{"compound": "AgCoF₆", "space_group": "P1̄", "method": "r2SCAN+U", "largest atom-resolved magnetic moment [Bohr magnetons]": 2.97, "Js [T]": 0.00, "energy change from FM to the most stable non-FM ordering [meV per magnetic atom]": -3}
{"compound": "SrNi₃", "space_group": "R3̄m", "method": "DFT-r2SCAN", "largest atom-resolved magnetic moment [Bohr magnetons]": 0.54, "Js [T]": 0.20, "absolute DOS spin polarization at EF [%]": 58}
{"compound": "LiNbO3-type FeScO₃", "method": "DFT-r2SCAN", "largest atom-resolved magnetic moment [Bohr magnetons]": 3.76, "Js [T]": 0.00, "energy change from FM to the most stable non-FM ordering [meV per magnetic atom]": -237, "experiment": "ordered moment = 3.71 μB (for Fe, roughly, at 5 K)"}
{"compound": "Mn₂Ge", "space_group": "Pnma", "method": "DFT-r2SCAN", "largest atom-resolved magnetic moment [Bohr magnetons]": 3.79, "Js [T]": 0.00, "absolute DOS spin polarization at EF [%]": 0.00, "energy change from FM to the most stable non-FM ordering [meV per magnetic atom]": -43}